Simulation summary

Q: What does DFT-LDA give for ZrTiSi$_{4}$ in F222, no. 22 ((001) biaxial strain, ε = +1.6%) (remark: doubtful)?
A: The energy relative to the unstrained structure is 7.704 meV per atom.

Task: estimate the MACE-MPA-0 (machine-learned potential) result for TiSe$_{2}$O$_{6}$ in P2$_{1}$/c, no. 14 ((001) biaxial strain, ε = -0.8%).
Answer: volume 15.0 Å³/atom
Measurements on unstrained TiSe2O6 (P21/c) find a volume of 13.75 Å³/atom (diffraction).

Task: estimate the r2SCAN meta-GGA result for Na3Y3Se5S in Cm (at 4 GPa).
Answer: min. optical phonon freq. at Γ (imag. as negative) 87.71 cm⁻¹, mean electronic dielectric constant ε$_{∞}$ 5.522 and long-wavelength index of refraction (isotropic average) 2.350

Q: What does optB88-vdW give for SrPbRu$_{2}$O$_{6}$ in I$\bar{4}$2m, no. 121 ((110) biaxial strain, ε = -0.5%)?
A: The magnetic moment per atom is 0.27 μB/atom.

Q: What does optB88-vdW give for titanium disulfide (TiS$_{2}$) in P$\bar{3}$m1, no. 164 (ε_[1$\bar{1}$00] = +2.4%, uniaxial)?
A: The energy relative to the unstrained structure is 3.990 meV per atom and the σ (uniaxial, tension positive) is 3.006 GPa.

Task: estimate the DFT (PBEsol) result for CaZnSeTe in R3m, no. 160.
Answer: formation energy from the elements -0.97 eV atom⁻¹

Q: What does PET-MAD-S 1.6 (machine-learned potential) give for Cd5S4Se in Imm2 (+1.2% uniaxial strain along [001])?
A: The volume is 26.0 Å³/atom.

Task: estimate the RPBE result for Sn2PbSi in R3m.
Answer: min. optical phonon freq. at Γ (imag. as negative) 36.25 cm⁻¹

Task: estimate the MACE-MPA-0 (machine-learned potential) result for rhombohedral lanthanum gallate in R$\bar{3}$c, no. 167 ((0001) biaxial strain, ε = -1.5%).
Answer: energy relative to the unstrained structure 6.196 meV per atom and average in-plane normal stress (+ tensile, − compressive) -5.561 GPa

Q: What does r2SCAN meta-GGA give for VSiC$_{2}$ in P6$_{3}$mc, no. 186 (ε_[1$\bar{1}$00] = -1.5%, uniaxial)?
A: The D(E) averaged from about 0.2 eV below to about 0.2 eV above E$_{F}$ is 0.467 states/eV per atom, the energy relative to the unstrained structure is 2.806 meV per atom and the σ (uniaxial, tension positive) is -5.422 GPa.

Q: What does DFT (PBEsol) give for SnGe$_{3}$O$_{8}$ in C2/m, no. 12?
A: The volume is 10.4 Å³/atom.

Q: What does DFT-LDA give for Hf$_{3}$ZrO$_{8}$ in P$\bar{4}$2m, no. 111 ((001) biaxial strain, ε = +1%) (remark: doubtful)?
A: The hole effective mass m$_{h}$* harmonically averaged over directions is 1.634 m_e.

Q: What does PBE+D3(BJ) give for BiSb5Te9 in Cm (-2.4% biaxial strain in the (001) plane)?
A: The energy relative to the unstrained structure is 8.218 meV per atom and the average in-plane normal stress (+ tensile, − compressive) is -1.730 GPa.

Task: estimate the DFT (PBE) result for Ti$_{2}$Si$_{3}$C$_{5}$ in P3m1, no. 156 (ε_[1$\bar{1}$00] = +0.8%, uniaxial).
Answer: energy relative to the unstrained structure 0.702 meV per atom and σ (uniaxial, tension positive) 2.501 GPa

Task: estimate the GW (G0W0 from PBEsol) result for MgS in P63mc (-2.25% biaxial strain in the (11-20) plane).
Answer: calculated bandgap 4.98 eV

Task: estimate the SevenNet-0 (machine-learned potential) result for MgCo$_{7}$O$_{8}$ in P3m1, no. 156 (remark: not the ground state; without LO-TO splitting).
Answer: maximum zone-center phonon frequency (no LO-TO splitting) 499 cm⁻¹